Calculated properties

(100)-oriented Ag₄NaBr₅ surface (C2/m), 17.9 Å slab by DFT-LDA (remark: doubtful: it includes the strain energy of another functional's geometry) => surface energy γ 0.3 J m⁻²
ZrSi₂N₄ (Pm) by DFT (PBE) => low-frequency dielectric constant 12
GeSiCSn (Pm), neutral missing Si atom (next to 4 Ge), 24 atoms per supercell, pure elements as reference by r2SCAN+SOC (remark: doubtful: it includes the strain energy of another functional's geometry) => formation energy E_f 0.6 eV
(010)-oriented tantalum(V) oxide surface (Pmmn), 19.7 Å slab by DFT (PBEsol) => ionization potential 5.7 eV
rutile tungsten dioxide by r2SCAN meta-GGA => mean atomic volume 11 A^3/atom [experiment: WO2 (P21/c): volume = 11.09 Å³/atom (diffraction)]
(112̄0)-oriented AlGaNP surface (R3m), 7.1 Å slab by MS2 => E_vac − E_CBM 4.4 eV
BiSnSbTe₄ (R3m), isolated sheet, 1-layer slab by revTPSS (remark: doubtful: it includes the strain energy of another functional's geometry) => formation energy -0.2 eV atom⁻¹
massicot (lead monoxide), isolated sheet, 1-layer slab by DFT-LDA => average electron effective mass 0.38 m0
(112̄0)-oriented PbGeCSi surface (P3m1), 3.8 Å slab by DFT (PBEsol) => ionization potential 4.8 eV
C14 zirconium dialuminide, In at the Al position (site 1 of 2), substituted fraction x = 1/24 by r2SCAN meta-GGA => substitutional energy 0.8 eV
NaLiH4N2 (Fdd2), (010) surface, 8.4 Å film by DFT (PBEsol) => E_vac − E_CBM 1.7 eV
Ga5PAs2Sb2 (R3m), (11-20) surface, 6.2 Å film by DFT (PBEsol) => ionization potential 4.9 eV
Mg2AlNbO6 (R3), neutral Al vacancy, 40-atom cell by r2SCAN meta-GGA => total magnetization of the cell 3 μ_B, largest local spin magnetic moment μ_spin 0.391 μ_B
BiSb₃Se₂Te₄ (Pm) by PBE+D3(BJ) => mean atomic volume 30 A^3/atom
GeSi2O6 (C2), neutral Ge vacancy, 36-atom cell, from the pure elements by DFT (PBE) => formation energy E_f 12.3 eV
ordered ZnSn₀.₂₅Ge₀.₂₅Si₀.₅N₂ (P1) by HSE06@PBE => computed energy band gap 3.2 eV
LiNaO (P6₃/mmc) by rSCAN => computed widest gap in the density of states around EF 3.516 eV, computed HOMO-LUMO gap 3.516 eV
K4ZnP2 (R-3m), (11-20) surface, 14.1 Å film by LAK => E_vac − E_CBM 2.2 eV
BiSbTe3 (P21/m) by PET-MAD-S 1.6+D3(BJ) (machine-learned potential) => mean atomic volume 34 A^3/atom
Al₄V₇TiC₄ (Pm) by optB88-vdW => density of states within about 0.4 eV of the Fermi energy 0.543 states/eV per atom
(001)-oriented iron surface (Fm3̄m), 8.5 Å slab by MEAM (force field) => surface energy γ 2.3 J m⁻² [experiment: Fe (δ, Im-3m): mean surface energy = 2.22 J/m² (high temperature, printed temperature unit doubtful)]
(112̄0)-oriented ordered CdS₀.₆Se₀.₂Te₀.₂ surface (R3m), 8.5 Å slab by DFT (PBEsol) => E_vac − E_CBM 4.3 eV
TiNbN2 (P-6m2), (11-20) surface, 7.3 Å film by DFT (PBE) => ⟨dNN⟩ 2.078 Å, distance between the top and bottom atomic planes of the slab 5.739 Å, minimum distance between any two atoms 1.963 Å
ZnCd3Se4O12 (P-1) by SevenNet-0 (machine-learned potential) => speed of sound (shear waves, polycrystal) 2.043 km/s, Debye temperature from elastic constants 285.0 K
cubic rubidium magnesium fluoride, neutral missing Mg atom, 40-atom simulation cell by PBE+D3(BJ) => total magnetization of the cell 1.982 μ_B, largest local spin magnetic moment μ_spin 0.191 μ_B
ordered In₀.₅Al₀.₅P, (112̄0)-oriented slab, ~8 Å thick ({110} of the parent cubic lattice) by DFT (PBE) => E_vac − E_CBM 4.0 eV
Sb₂SSeTe (Pm), isolated sheet, 1-layer slab by PBE+D3(BJ) => formation energy -0.1 eV atom⁻¹
AlZnMn₂ (P4/mmm) by DFT (PBEsol) => C12 46.58 GPa, C13 114.7 GPa, C33 160.0 GPa, C44 127.4 GPa, largest local spin magnetic moment μ_spin 2.448 μ_B, ν_VRH 0.262
ordered In₀.₅Ga₀.₅N (R3m), neutral interstitial In, 28 atoms per supercell, pure elements as reference by DFT-LDA (remark: doubtful: it includes the strain energy of another functional's geometry) => formation energy E_f 5.1 eV
(100)-oriented Ni₂YSi₂ surface (I4/mmm), 6.0 Å slab by PW91 (remark: doubtful: it includes the strain energy of another functional's geometry) => surface energy γ 1.8 J m⁻²
Ga2Al5P2As5 (Cm), neutral P-on-As antisite (site 4 of 5), 42-atom cell, from the pure elements by DFT (PBE) => formation energy E_f -0.2 eV
(112̄0)-oriented ordered Sn₀.₂Ge₀.₈S₀.₂Te₀.₈ surface (R3m), 4.2 Å slab by HSE06 hybrid DFT => computed energy band gap 1.1 eV